First-principles data

We ran r²SCAN+rVV10 on a (100)-oriented surface of CuInGeSe4 (space group I-4, no. 82) (outermost layer a half-occupied layer of Se, subsurface a half-occupied layer of Se and CuInGe) and found that its Se surface-atom displacement along the outward normal, referenced to the slab center is -0.01 Å.

We ran DFT (r2SCAN) on a (100)-oriented surface of Ba2Hf3O8 (space group C2/m, no. 12) (outermost layer Ba, subsurface 4 O) and found that its surface energy γ is 0.65 J/m^2.

We ran DFT (r2SCAN) on a (010)-oriented surface of AgB3O5 (space group Pna21, no. 33) (outermost layer BO, subsurface O) and found that its surface energy γ is 1.38 J/m^2.

When a (100)-oriented surface of olivine LiMgAsO4 (outermost layer Mg, subsurface 2 O) is calculated with DFT (r2SCAN), the surface energy γ is 1.23 J/m^2.

When IrV3O9 (space group C2/c, no. 15) is calculated with DFT (r2SCAN), the formation energy from the elements is -2.16 eV atom⁻¹.

When a (001)-oriented surface of Ag2Pd(NO2)4 (space group P21/c, no. 14) (outermost layer O (out of AgN2O), subsurface O, AgN2 (out of AgN2O) and 3 O, from the bulk band edges) is calculated with DFT (r2SCAN), the ionization potential is 6.61 eV.

When a Zr self-interstitial (Zr_i) in zirconium oxysulfide (ZrOS) (space group P213, no. 198) is calculated with r²SCAN with HSE06 band edges, the PL FWHM (300 K, electron capture, initial charge +3) is 0.31 eV.

We ran DFT (r2SCAN) on B2 strontium sulfide and found that its atomic volume is 24.4 Å3/atom. Measurements on SrS (Fm-3m) find a volume of 27.27 Å³/atom (diffraction).